Calculated properties

LiAsH6 (R-3) | DFT (LDA) | volume 7.6 Å³/atom
lutetium (P6₃/mmc, No. 194) | PBE+D3 | volume 27.7 Å³/atom; vs measured: volume = 29.69 Å³/atom (diffraction)
WMo₂Ru (Fm3̄m, No. 225) | PET-OMAD-S (machine-learned potential) | volume 15.0 Å³/atom
GaAlN₂ (P3m1, No. 156), +2% (0001) biaxial strain | rSCAN | volume 11.4 Å³/atom